Computed values

| Formula | Symmetry | System | measured | Functional | Remark | Result |
|---|---|---|---|---|---|---|
| Ta4Nb7 | P-1 | at 9 GPa | - | r²SCAN | - | lattice parameter a 2.827 angstrom; b 7.082 angstrom; unit-cell edge length c 9.623 angstrom; density 12.03 g/cm^3; mean nearest-neighbour distance 2.796 angstrom; min. Ta–1NN distance 2.798 angstrom |
| ordered Sn0.5Si6.5Pb | P-42m | +2.4% (001) biaxial strain, out-of-plane dimension fixed | - | M06-SX | - | computed band gap 0.30 eV |
| Mo2Re2S3Te5 | P3m1 | P = 2 GPa | - | PBEsol | - | net magnetic moment μ 0.00 μB per atom |
| ZrSi5N8 | F-43m | at the lattice parameters of GeSi5N8 | - | HSEsol | - | computed band gap 4.62 eV |
| Sr3Sc2O5Te | P4/mmm | - | - | TASK | doubtful | electron band mass 0.66 m_e |
| AgMnF3 | Pm-3m | - | - | PET-OMat-S (machine-learned potential) | - | K_0 71 GPa |
| Co5Cu3 | R-3m | - | - | SevenNet-0 (machine-learned potential) | - | E_form 0.13 eV/atom |
| Pb3SeSTe | C2/c | - | - | SevenNet-0 (machine-learned potential) | - | mean atomic volume 30.9 A^3/atom |
| MoIr3 | Cmcm | - | - | LDA | doubtful: it includes the strain energy of another functional's geometry | E_form -0.37 eV/atom |
| FeCuAl | P4/nmm | ferromagnetic alignment | - | PBEsol | - | net magnetic moment μ 0.64 μB per atom |
| L12 FePd3 | Pm-3m | - | ordered moment = 2.7 μB (Cu3Au type, for Fe) | LAK | - | density of states N(E) averaged over approximately E_F ± 0.2 eV 0.524 states/eV per atom; average band velocity magnitude at E_F 4.210 10⁵ m/s; electron spin polarization in an energy window around E_F -52.89 %; maximum local spin moment 3.592 μ_B |
| arsenopyrite-type rhodium diantimonide | - | +2.4% [100] uniaxial strain | - | PET-MAD-S 1.6 (machine-learned potential) | - | strain energy 5.874 meV/atom; uniaxial stress (tension positive) 3.529 GPa |
| Cu2HgSiTe3S | Pc | - | - | r²SCAN | - | mean atomic volume 25.8 A^3/atom |
| C6H8N2O2 | P2_1/c | biaxial ε_∥ = +2.4%, (001) plane | - | HSE06+D3(BJ) | - | computed minimum direct energy gap 3.342 eV; direction-averaged hole mass m_h (harmonic mean) 3.060 m_e; strain energy 0.466 meV/atom; ⟨σ_∥⟩ (tension positive) 0.363 GPa |
| Co2Te | Cmcm | - | - | MACE-MPA-0 (machine-learned potential) | doubtful: it includes the strain energy of another functional's geometry | E_form -0.04 eV/atom |
| W5Ir | Cmmm | - | - | SevenNet-l3i5 (machine-learned potential) | - | E_form 0.00 eV/atom |
| CaCrO3 | Pm-3m | - | - | SCAN+rVV10 | not the ground state | net magnetic moment μ 0.40 μB per atom |
| C28H22O2S4 | P2_1/c | - | - | HSE06+D3(BJ) | doubtful: the cell isn't fully relaxed | softest optical mode frequency at q = 0 (negative if unstable) 18.16 cm-1 |
| Ta3CuAu2Zn6 | Cmmm | - | - | PBEsol | - | Debye temperature from elastic constants 288.4 K |
| TiNi7 | P-6m2 | - | - | LDA | - | mean atomic volume 10.5 A^3/atom |
| Ni2Cu2InSn | P-6m2 | - | - | WC | - | density of states N(E) averaged over approximately E_F ± 0.2 eV 0.348 states/eV per atom |
| δ-hafnium mononitride | - | - | volume = 11.53 Å³/atom (diffraction) | CHGNet 0.3.0 (machine-learned potential) | - | mean atomic volume 11.6 A^3/atom |
| Ta2TiSiC4 | P3m1 | - | - | vdW-DF-C09 | - | density of states N(E) averaged over approximately E_F ± 0.2 eV 0.474 states/eV per atom |
| HfNbS4 | P-3m1 | +0.8% [1-100] uniaxial strain | - | HSE06 | - | computed band gap 0.00 eV |